Calculated properties

At the rVV10 level, C6H6BFO2 (P2_1/c, monoclinic) shows a volume of 9.4 Å³ per atom. Experimentally, it has a volume of 10.13 Å³/atom (294 K, diffraction).
At the CHGNet 0.3.0 (machine-learned potential) level, Br1 Cl4 In1 K4 (Cm, monoclinic) shows a volume of 33.7 Å³ per atom.